compound, space group, system, functional, result, expt.
NbPI, P-6m2, at 2 GPa, DFT-LDA, atomic volume 20.9 A^3/atom, -
1T-platinum diselenide, P3̄m1, (0001) in-plane biaxial strain of -1.5%, PBE+D3(BJ), strain along the (0001) plane normal 2.188 %, -
fcc cobalt, -, -, GGA-PBEsol, single-crystal elastic constant C12 199.1 GPa; single-crystal elastic constant C44 165.5 GPa; largest on-site spin moment 1.618 Bohr magnetons, "C12 160 GPa (298 K), C44 92 GPa (298 K); Co (cubic close-packed (fcc), nanocrystalline, Fm-3m): ordered moment 1.8 μB (film, 21.6 nm, for Co, 300 K, SQUID magnetometry)"
AgCo₃, P6̄m2, -, GGA-PBEsol, mass per unit volume 9.737 g/cm3; nearest-neighbor distance averaged over all atoms 2.456 angstrom; a 2.585 angstrom; c 8.387 angstrom; average Ag-site bond length (12 nearest neighbors) 2.663 angstrom, -